Calculated properties

Q: What does optB88-vdW give for In replacing B in cubic boron phosphide (sublattice concentration 1/27)?
A: The calculated largest energy gap near the Fermi level is 1.107 eV and the calculated E<sub>LUMO</sub> − E<sub>HOMO</sub> is 1.107 eV.
As measured, undoped BP (F-43m) has a band gap of 2.0 eV (300 K).

Task: estimate the DFT-PBEsol result for As substituting for N (site 2 of 5) in AlN (R3m) (1 in 35).
Answer: calculated largest energy gap near the Fermi level 2.845 eV and calculated E<sub>LUMO</sub> − E<sub>HOMO</sub> 2.845 eV
When undoped AlN (wurtzite, P63mc) is measured, the band gap is 6.2 eV (300 K, direct).

Task: estimate the r2SCAN+rVV10 result for ordered PbS<sub>0.2</sub>Se<sub>0.6</sub>Te<sub>0.2</sub> (I4mm).
Answer: calculated largest energy gap near the Fermi level 0.540 eV and calculated E<sub>LUMO</sub> − E<sub>HOMO</sub> 0.540 eV

Q: What does HSE12 give for Cd<sub>2</sub>OS (P3m1)?
A: The calculated largest energy gap near the Fermi level is 0.957 eV and the calculated E<sub>LUMO</sub> − E<sub>HOMO</sub> is 0.957 eV.

Q: What does DFT (LDA) give for CsNa<sub>2</sub>H<sub>2</sub>F (Immm)?
A: The calculated largest energy gap near the Fermi level is 1.343 eV and the calculated E<sub>LUMO</sub> − E<sub>HOMO</sub> is 1.343 eV.

Task: estimate the vdW-DF3-opt1 result for Bi substituting for Sb in Y3SbO7 (Cmcm) (1 in 4).
Answer: calculated largest energy gap near the Fermi level 2.099 eV and calculated E<sub>LUMO</sub> − E<sub>HOMO</sub> 2.099 eV

Task: estimate the LC-ωPBE result for Mn replacing Pt in pyrite-type platinum pernitride (12.5% Mn-doped).
Answer: calculated largest energy gap near the Fermi level 6.033 eV, calculated E<sub>LUMO</sub> − E<sub>HOMO</sub> 6.033 eV, total magnetic moment per cell 3 Bohr magnetons and max. atomic spin moment m<sub>s</sub> 3.082 Bohr magnetons

Q: What does DFT-r2SCAN give for Na substituting for Ca in SrCaPb (Pnma) (12.5% Na)?
A: The calculated largest energy gap near the Fermi level is 0.435 eV and the calculated E<sub>LUMO</sub> − E<sub>HOMO</sub> is 0.000 eV.